rhombohedral ZnSiN2 (space group #160), biaxially strained by +1.5% in the (0001) plane by PBE0@PBE => computed band gap 2.59 eV
wurtzite MgO by GW (G0W0@PBE) => computed band gap 5.64 eV; vs expt.: MgO (Fm-3m): band gap = 7.67 eV (ground-state structure, not zinc-blende)
orthorhombic CuGaO2 (space group #65), Cmmm starting geometry, form 1 by PBE+U => computed band gap 0.00 eV; vs expt.: CuGaO2 (delafossite): optical gap = 3.6 eV (direct absorption edge)
trigonal ordered W0.5Mo0.5Se2 (space group #164) by optB88-vdW => computed band gap 0.85 eV; vs expt.: W0.5Mo0.5Se2 (monolayer, P63/mmc): optical gap = 1.57 eV (monolayer, 300 K, photoluminescence)
rhombohedral Li2TiWO6 (space group #146) by optB88-vdW => computed band gap 2.94 eV
monoclinic YNbO4 (space group #4) by GGA-PBE => computed band gap 2.64 eV; vs expt.: YNbO4 (C2/c): band gap = 4.1 eV (powder, absorption edge and luminescence excitation)
GeBi2Te4, sheet by HSE06@PBE => computed band gap 0.86 eV
zinc-blende GaN (space group #216) by HSE => computed band gap 3.23 eV; vs expt.: band gap = 3.3 eV (zincblende, 0 K, direct)